{"formula": "Tm2CdS4", "sg": "Fd-3m", "xc": "PBE+D3", "lattice constant a [Å]": 11.056, "experiment": "a = 11.1 Å (spinel)"}
{"formula": "CsTi3Bi5", "sg": "P6/mmm", "xc": "vdW-DF-cx", "bulk modulus [GPa]": 31}
{"formula": "CsCl-type YMg", "xc": "PBE+D3", "lattice constant a [Å]": 3.747, "experiment": "a = 3.76 Å (CsCl type)"}
{"formula": "AlN", "sg": "F-43m", "xc": "PET-OMAD, harmonic, on a structure that the potential relaxed and DFT didn't", "remark": "without LO-TO splitting", "top optical phonon [cm-1]": 647, "experiment": "AlN (F-43m): highest zone-centre phonon 646 cm⁻¹ (film, infrared spectroscopic ellipsometry)"}